Simulation summary

HSE06 gives Cu substituting for Mn in Sr2MnTe2F2 [P-4m2] (1 in 4) a calculated widest band gap in the vicinity of the Fermi level of 2.132 eV, a calculated occupied-unoccupied gap of 0.000 eV, a net spin magnetic moment per cell of 4 μB and a maximum local spin moment of 4.553 μB.
PBEsol gives chalcopyrite MgSiAs2 a calculated widest band gap in the vicinity of the Fermi level of 1.063 eV and a calculated occupied-unoccupied gap of 1.063 eV. In experiments on it, the band gap is 1.83 eV.
HSE06 gives substitutional Gd on the Zr site in Th3P4-type Zr3N4 (site fraction 1/12) a calculated widest band gap in the vicinity of the Fermi level of 1.427 eV and a calculated occupied-unoccupied gap of 0.000 eV. In experiments on undoped Zr3N4 (cubic Th3P4 type, I-43d), the band gap is 1.6 eV (direct; spectroscopy combined with theory, soft X-ray spectroscopy).
DD-r²SCANH gives substitutional Zr on the Ti site in tetragonal HfTiN2O [I4mm] (site fraction 1/5) a calculated widest band gap in the vicinity of the Fermi level of 2.477 eV and a calculated occupied-unoccupied gap of 2.477 eV.
HISS gives a sheet of LaTlI a calculated widest band gap in the vicinity of the Fermi level of 0.650 eV and a calculated occupied-unoccupied gap of 0.650 eV.
r2SCAN predicts that a neutral F monovacancy (next to 1 Ga) in orthorhombic Ag2CrGaF8 [Cmmm] (periodic cell with 24 atoms) has a calculated widest band gap in the vicinity of the Fermi level of 1.044 eV and a calculated occupied-unoccupied gap of 0.000 eV.
HSE06 predicts that substitutional Se on the O site in beta-cristobalite SiO2 [I-42d] (site fraction 1/16) has a calculated widest band gap in the vicinity of the Fermi level of 5.497 eV and a calculated occupied-unoccupied gap of 5.497 eV. In experiments on undoped SiO2 (amorphous, fused silica), the band gap is 8.9 eV.
r²SCAN-L gives a neutral Hg self-interstitial in monoclinic Ag2HgBr2I2 [P2] (periodic cell with 28 atoms) a calculated widest band gap in the vicinity of the Fermi level of 1.103 eV and a calculated occupied-unoccupied gap of 1.067 eV.
HISS gives a neutral Cd monovacancy (site 1 of 3) in orthorhombic Cd3Zn2S2Te3 [Imm2] (periodic cell with 30 atoms) a calculated widest band gap in the vicinity of the Fermi level of 1.398 eV and a calculated occupied-unoccupied gap of 1.398 eV.
HSE06 gives neutral F in an interstitial position in monoclinic FrAsH [C2/m] (periodic cell with 36 atoms) a calculated widest band gap in the vicinity of the Fermi level of 0.990 eV and a calculated occupied-unoccupied gap of 0.000 eV.
r2SCAN gives Te substituting for As in CoAsS [Pca21] (1 in 8) a calculated widest band gap in the vicinity of the Fermi level of 0.770 eV and a calculated occupied-unoccupied gap of 0.000 eV. Measurements on undoped CoAsS (cobaltite, Pca21) find a band gap of 0.6 eV (298 K).
HSE06 predicts that substitutional Se on the O site in rutile SnO2 (dopant: Se, 6.25%) has a calculated widest band gap in the vicinity of the Fermi level of 1.543 eV and a calculated occupied-unoccupied gap of 1.543 eV. Measurements on SnO2 (P42/mnm) find a band gap of 3.5 eV (n-type electrode).